Simulation summary

Within DFT-PBE, h-BN (#194) (remark: doubtful) is found to have a hole mass (harmonic mean over directions) of 0.950 m_e.
Within DFT-r2SCAN, Ge5Si7 (Pmm2) (remark: doubtful) is found to have a mean electron effective mass of 0.27 electron masses.
RuIrNiSi6 (#107) was studied in TPSS, where its computed band gap equals 0.00 eV.
Within WC, Cs6Cr2O5 (#8) (uniaxial [100] strain of +1%) is found to have a computed band gap of 0.00 eV.
MoSeS (#187) (-0.75% (0001) biaxial strain) was studied in PBE+D3(BJ), where its computed band gap equals 0.43 eV. When MoSeS (P3m1) is measured, the optical gap is 1.68 eV (film, 1 layer, photoluminescence).
SnSi5Ge6 (C2) (+1% biaxial strain in the (010) plane) was studied in GFN1-xTB (tight binding) (remark: without LO-TO splitting), where its highest zone-center phonon frequency equals 337 cm⁻¹.
Within DFT-PBEsol, ordered In0.625Al0.375N (#35) is found to have a density of 5.936 g/cm³, a mean distance to the nearest neighbour of 2.015 Å, a lattice constant a of 6.717 Å, a lattice constant b of 6.724 Å, a lattice constant c of 9.502 Å and a mean distance from the Al site to its 4 nearest neighbours of 1.929 Å.
Within DFT-PBE, ZrMoN2 (P4/mmm) is found to have a density of states within about 0.2 eV of the Fermi level of 0.662 states/eV per atom and a mean Fermi velocity of 5.038 10⁵ m/s.
Within DFT-PBEsol, ordered PbS0.5Te0.5 (#166) is found to have a computed smallest direct gap of 0.416 eV.
Within DFT-PBE, Sr2PtO2S2 (Imm2) (+0.5% uniaxial strain along [001]) (remark: doubtful) is found to have a density of states within about 0.2 eV of the Fermi level of 0.123 states/eV per atom.
ordered Al0.5In0.5As (#164) (at 1 gigapascals) was studied in rVV10, where its volume equals 25.7 Å³ per atom.
ZrO2 (P42/nmc) (+1.2% uniaxial strain along [001]) was studied in HSE06@PBE, where its computed band gap equals 6.13 eV. In experiments on unstrained ZrO2 (tetragonal, P42/nmc), the band gap is 5.8 eV.